First-principles data

In the lab, bulk TaNO (P21/c) shows a smallest direct gap of 2.67 eV (powder, optical). With DFT-r2SCAN, we obtain for the (001) surface of beta-TaNO (space group P21/c) (10.2 Å film) a calculated smallest direct gap of 2.153 eV. Calculations on the (110) facet of Si2CGe (space group Pmc21) (t_film = 15.1 Å) with DFT-r2SCAN yield a calculated smallest direct gap of 0.840 eV.